First-principles data

We ran DFT (r2SCAN) on Na$_5$PS [No. 123] and found that its ΔE$_f$ is -0.78 eV/atom. When zinc blende HgSe (ε$_{biax}$ = -1% in the (111) plane) is calculated with SCAN, the V/N is 28.8 Å^3/atom. In the lab, unstrained HgSe (F-43m) shows a volume of 28.07 Å³/atom (diffraction).